First-principles data

laitakarite (Bi4Se3) (R-3m), Cl dopant on a Se site (3-fold site), 1 in every 12 substituted
functional: r²SCAN+D3(BJ)-ATM+SOC
substitution energy: -0.5 eV

Pt2Ta3ZrGe4 (Cm)
functional: HSE06
theoretical band gap: 0.0 eV

BiSn3Cu2Au2 (P3m1), (11-20) surface, slab thickness = 10.7 Å
functional: r²SCAN
work function: 4.4 eV

Mg4Ag5Sn (P4/mmm), (110) surface, 9.6 Å film
functional: MVS
theoretical band gap: 0.0 eV

MoW3S6Se2 (P-6m2), neutral S monovacancy (site 2 of 3), 36-atom cell, μ_i = μ_i(pure element)
functional: rVV10
formation energy: 3.3 eV

IrTa (Pmma), vanadium dopant on an Ir site (site 2 of 2), 16.7% V-doped
functional: vdW-DF-cx
density of states within about 0.4 eV of the Fermi level: 0.731 states/eV per atom

orthorhombic AgCNS (Pnnm)
functional: r²SCAN
remark: doubtful
lattice constant c: 4.148 Å
expt.: a = 7.043, b = 11.219, c = 4.083 Å (diffraction, on the paper's own axes)

V3PN (Cmcm), (110) surface, slab thickness = 11.7 Å
functional: PBEsol
density of states within about 0.2 eV of the Fermi level: 0.820 states/eV per atom